Computed values

Task: estimate the HSE06+D3 result for Hg2Al(BC4N4)3(CN)4 (P3m1).
Answer: ΔHf 0.42 eV per atom

Q: What does r2SCAN+rVV10 give for AgHg2BSe4 (I-42m, No. 121)?
A: The ΔHf is -0.17 eV per atom.

As measured, TiCo (Pm-3m) has a formation enthalpy of -82.6 kJ/mol (298 K, direct synthesis calorimetry).
Task: estimate the r²SCAN result for CsCl-type TiCo (no spin).
Answer: ΔHf -0.25 eV per atom

Experimentally, P4O6 (P21/m) has a formation enthalpy of -1600 kJ/mol (bomb combustion calorimetry).
Q: What does r²SCAN give for P4O6 (Fd-3m, No. 227) (no spin)?
A: The ΔHf is -1.60 eV per atom.

Q: What does r²SCAN give for FeAl24B7N32 (P1)?
A: The ΔHf is -1.33 eV per atom.

Task: estimate the r²SCAN result for CrCo6Ga5 (Cmmm, No. 65).
Answer: ΔHf -0.14 eV per atom

Q: What does r²SCAN give for Mn3Al10 (P63/mmc)?
A: The ΔHf is -0.21 eV per atom.

Q: What does r2SCAN+U give for Ba2V2O7 (P-1, No. 2)?
A: The ΔHf is -2.96 eV per atom.

Q: What does r²SCAN give for HfZr2Ni4Sb4 (I-42m)?
A: The ΔHf is -0.71 eV per atom.

Q: What does r²SCAN give for Mg9Sn5 (P63/m)?
A: The ΔHf is -0.20 eV per atom.

Q: What does r²SCAN give for AgRuTe4 (P2/m, No. 10)?
A: The ΔHf is -0.12 eV per atom.

Q: What does HSE06+D3 give for Na2Pb3S4 (C2/m, No. 12)?
A: The ΔHf is -0.77 eV per atom.

Task: estimate the r²SCAN result for Li3Ca2 (Fdd2).
Answer: ΔHf 0.00 eV per atom

Q: What does r²SCAN give for Ag2Au3 (P4/m, No. 83)?
A: The ΔHf is -0.07 eV per atom.

Q: What does r²SCAN give for TbPdSb2 (P4/nmm, No. 129)?
A: The ΔHf is -0.89 eV per atom.

Q: What does HSE06+D3 give for wurtzite-derived Mg2SbN3?
A: The ΔHf is -0.50 eV per atom.

Q: What does HSE06 give for SrCaLaBiO6 (Pc)?
A: The ΔHf is -2.45 eV per atom.

Q: What does r²SCAN give for Bi6SbO12 (R-3)?
A: The ΔHf is -1.28 eV per atom.

Task: estimate the r²SCAN result for LaRe2Si2 (Imma, No. 74).
Answer: ΔHf -0.59 eV per atom

Q: What does r²SCAN give for Sc3Mg4Al (P4mm)?
A: The ΔHf is -0.14 eV per atom.

Q: What does r²SCAN give for Zr3WN6 (Cmc2_1, No. 36)?
A: The ΔHf is -1.42 eV per atom.

Q: What does r2SCAN+rVV10 give for Ca3EuO4 (R-3m, No. 166)?
A: The ΔHf is -3.22 eV per atom.

Q: What does r²SCAN give for fcc Mg?
A: The ΔHf is 0.02 eV per atom.

Q: What does r²SCAN give for Ta54B (P4/mmm) (no spin)?
A: The ΔHf is 0.00 eV per atom.

Q: What does r²SCAN give for Mg2AgAl (Cmcm, No. 63)?
A: The ΔHf is -0.12 eV per atom.

Task: estimate the HSEsol result for Pb7ZnSn24Te32 (R3m, No. 160).
Answer: ΔHf -0.31 eV per atom

Q: What does r²SCAN give for Cs3Mo15Te17 (P6_3/m, No. 176)?
A: The ΔHf is -0.50 eV per atom.

Q: What does HSE06 give for Sr7W16SbO48 (P1)?
A: The ΔHf is -2.26 eV per atom.

Task: estimate the r2SCANh result for Sr24CrW7O48 (P-1).
Answer: ΔHf -2.92 eV per atom

Task: estimate the r²SCAN result for Ca2SbH (P4/nmm, No. 129).
Answer: ΔHf -1.05 eV per atom

Q: What does r2SCAN+D4 give for BiSb2Te3 (P-3m1, No. 164)?
A: The ΔHf is -0.16 eV per atom.

Q: What does PBEsol give for Co6AlGe (P4/mmm, No. 123)?
A: The ΔHf is -0.16 eV per atom.